MACE-MPA-0 (machine-learned potential) predicts that orthorhombic CsPbBr3 (Pnma) (-2.4% uniaxial strain along [010]) has a strain energy Es of 1.336 meV/atom and a σ (uniaxial, tension positive) of -0.431 GPa.
r²SCAN gives Ni3Pd3Ga2 (Pmmm) a bulk modulus K of 184 GPa.
N12 gives rhombohedral Sr2BiSbO6 (R-3) (P = 12 GPa) a conduction-band effective mass of 0.52 m0.
HSE predicts that tetragonal Ce2Ir3PdSi4 (P-4m2) (remark: doubtful) has an atomic volume of 17 Å^3/atom.
WC gives ThCr2Si2-type BaRh2As2 an atomic volume of 21 Å^3/atom.
HSE gives cotunnite-type CdF2 an atomic volume of 12 Å^3/atom. In experiments on CdF2 (Fm-3m), the volume is 13.03 Å³/atom (diffraction).
GGA-PBEsol predicts that tetragonal HfAu4 (I4/m) (remark: without LO-TO splitting) has a maximum zone-center phonon frequency (no LO-TO splitting) of 142 cm⁻¹.
MEAM (force field) predicts that rhombohedral AgCu (R-3m) has a stiffness matrix element C44 of 68.77 GPa, a polycrystalline Poisson's ratio ν (Hill average) of 0.348, a longitudinal sound velocity vl (polycrystalline) of 4.457 km s⁻¹, a transverse wave speed cT in a polycrystalline solid of 2.152 km s⁻¹ and a Debye temperature ΘD from the average sound velocity of 293.9 K.
HSE predicts that tetragonal BaAl2S4 (I422) has a unit cell dimension a of 7.812 Å, a length of lattice vector c of 5.896 Å, a mass per unit volume of 2.949 g/cm^3 and a mean distance to the closest neighbouring atom of 2.406 Å.
LDA predicts that tetragonal FeAu5Ag2 (I4/mmm) has a ΔHf of 0.1 eV per atom.
GGA-PBEsol gives tetragonal Ba2Ag3Se2Te2 (I4/mmm) an average DOS within approximately ±0.2 eV of the Fermi level of 0.135 states/eV per atom.
GGA-PBEsol predicts that Sc4SbTe3 (Fmmm) has an atomic volume of 25 Å^3/atom.
GGA-PBEsol gives tetragonal ordered Ba0.5Sr0.5TiO3 (P4mm) (remark: doubtful) a hole effective mass (harmonic mean over directions) of 1.176 m0.
WC predicts that tetragonal Zr5Cu2In (I4/mmm) (remark: doubtful: it includes the strain energy of another functional's geometry) has a ΔHf of -0.2 eV per atom.
HSE predicts that triclinic ordered InAs0.4P0.4Sb0.2 (P1) (ordered, space group P1, 67% unlike pairs) has a unit cell dimension a of 6.109 Å, a b of 7.470 Å, a length of lattice vector c of 7.475 Å, a mass per unit volume of 5.303 g/cm^3 and a mean distance to the closest neighbouring atom of 2.603 Å.
RPA@r2SCAN gives rhombohedral ordered In0.5Ga0.5Se (R-3m) a configurational energy (P4/mmm ordering taken as zero) of -29.93 meV/atom.
GGA-PBEsol gives orthorhombic SrRuN3 (Cmcm) a calculated band gap of 0.0 eV.
GGA-PBEsol predicts that ZnB2O4 (I4/m) has a conduction-band effective mass of 0.62 m0.
GGA-PBEsol predicts that orthorhombic ordered W0.75Mo0.25O3 (Pmm2) (under biaxial strain of -1% in the (010) plane) has an atomic volume of 14 Å^3/atom.
rVV10 gives graphite (C) (P6_3/mmc) (uniaxially strained by +1.5% along [1-100]) a strain energy Es of 6.072 meV/atom and a σ (uniaxial, tension positive) of 14.72 GPa.
RPA@r2SCAN gives cubic ScPtAuAl (F-43m) a ΔHf of -0.9 eV per atom.
r²SCAN predicts that PtNiGe2 (Pm) (+1.2% biaxial strain in the (100) plane) has an atomic volume of 15 Å^3/atom.
MACE-MPA-0 (machine-learned potential) gives Ir7Co (I4/mmm) a Debye temperature ΘD from the average sound velocity of 445.0 K.
vdW-DF2 predicts that monoclinic La4IrSeS2 (P2/m) (uniaxially strained by +2.4% along [001]) has an average DOS within approximately ±0.2 eV of the Fermi level of 0.769 states/eV per atom.
r²SCAN gives MgAlInPbO6 (R3) a ΔHf of -2.2 eV per atom.
GGA-PBEsol gives NbCu2 (Fd-3m) an average DOS within approximately ±0.2 eV of the Fermi level of 1.289 states/eV per atom, a near-EF spin polarization of -17.27 %, a Voigt–Reuss–Hill shear modulus of 67.98 GPa, a Hill Young's modulus EH of 181.4 GPa, a stiffness matrix element C11 of 276.3 GPa and a stiffness matrix element C12 of 135.1 GPa.
PET-MAD-S 1.6 (machine-learned potential) gives tetragonal AgIn6Sn (P4/mmm) (remark: doubtful: it relaxed to a cell whose proportions differ from the given one's by over 8%) a ΔHf of 0.0 eV per atom.
GGA-PBEsol predicts that monoclinic VMo2Mn6Si3 (C2/m) has an average DOS within approximately ±0.4 eV of the Fermi level of 0.740 states/eV per atom.
optPBE-vdW gives triclinic C10H6Se2 (P-1) (under biaxial strain of +1% in the (001) plane) a calculated min. direct gap of 2.428 eV.
GGA-PBEsol predicts that orthorhombic Mg5Ag3 (Cmmm) has a calculated band gap of 0.0 eV.
GGA-PBEsol predicts that orthorhombic YGa3Al2N6 (C222) has a conduction-band effective mass of 0.24 m0.
WC predicts that rhombohedral Li3SbS3 (R-3) ((0001) plane strained biaxially by +2%, remaining dimensions unchanged) has a calculated min. direct gap of 2.178 eV.